DFT results

- SrGaSn (P63mc): HSE06 volume 29 Å³ per atom [expt.: SrGaSn (P63/mmc): volume = 27.91 Å³/atom (diffraction)]
- rhombohedral ScAlO3 (R3m, rhombohedral), temperature: 300: Boltzmann equation in r²SCAN mean lattice thermal conductivity in r2SCAN at 300 K 21.1 W/(m K), lattice thermal conductivity in its worst direction at 300 K by the Boltzmann equation in r2SCAN 18.57 W/(m K), ratio of the best direction's lattice thermal conductivity to the worst's at 300 K by the Boltzmann equation in r2SCAN 1.21, mean width of the phonons, as a share of their frequency, at 300 K by the Boltzmann equation in r2SCAN 1.5 %, share of the lattice thermal conductivity that is tunnelling between modes at 300 K by the Boltzmann equation in r2SCAN 1 %
- ScSn (I41/amd): r²SCAN volume 23 Å³ per atom
- orthorhombic LiPt2Bi3 (Fmm2, orthorhombic): PBE net magnetic moment 0.0 μB per atom
- LuNiGa4 (Cmcm), wavelength: 633, thickness: 10: PBEsol, from the optical spectrum plasma energy of the free electrons 4.78 eV
- CaCl2 (P42/mnm): r²SCAN+rVV10 theoretical least direct gap 5.88 eV [expt.: CaCl2 (Pnnm): band gap = 10.5 eV (single crystal, XPS and quantum yield)]
- monoclinic Zn2Se4O9 (C2, monoclinic): r²SCAN+rVV10 theoretical band gap 2.0 eV
- HfZr2Au (P42/mmc): r²SCAN net magnetic moment 0.0 μB per atom